{"formula": "BN", "sg": "F-43m, #216", "case": "+2% biaxial strain in the (001) plane", "observed": "unstrained BN (zincblende, F-43m): static permittivity 7.1", "xc": "DFT-PBE", "static dielectric constant": 7}
{"formula": "wurtzite GaN", "sg": "P63mc, #186", "observed": "static permittivity 9 (300 K)", "xc": "DFT-PBEsol", "static dielectric constant": 10}
{"formula": "K2O6IBr", "sg": "Cm", "xc": "DFT-PBEsol", "static dielectric constant": 9}
{"formula": "GaAl2P2As", "sg": "P3m1, #156", "xc": "DFT-PBEsol", "static dielectric constant": 12}
{"formula": "argutite (GeO2)", "case": "+1.6% uniaxial strain along [100], other dimensions held", "observed": "unstrained GeO2 (P42/mnm): static permittivity 14.5 (single crystal, in the basal plane, infrared reflectance)", "xc": "DFT-PBEsol", "static dielectric constant": 15}
{"formula": "ScInGa2O6", "sg": "P3m1, #156", "case": "at 4 GPa", "xc": "DFT-PBEsol", "static dielectric constant": 19}
{"formula": "O3-LiCoO2", "xc": "DFT (r2SCAN)", "static dielectric constant": 13}
{"formula": "In2AlP2As", "sg": "P3m1, #156", "xc": "DFT-PBE", "remark": "doubtful", "static dielectric constant": 14}
{"formula": "In5ScN6", "sg": "P31m, #157", "xc": "r2SCAN+D3(BJ)-ATM", "remark": "doubtful", "static dielectric constant": 12}
{"formula": "GaAlP2", "sg": "Pmc21", "xc": "DFT-PBEsol", "static dielectric constant": 12}
{"formula": "HgBeS2", "sg": "P3m1, #156", "xc": "DFT-PBEsol", "remark": "doubtful", "static dielectric constant": 13}
{"formula": "matlockite-type BaFI", "sg": "P4/nmm", "case": "-0.75% uniaxial strain along [110]", "observed": "unstrained BaFI (P4/nmm): static permittivity 8.8", "xc": "DFT-PBE", "static dielectric constant": 10}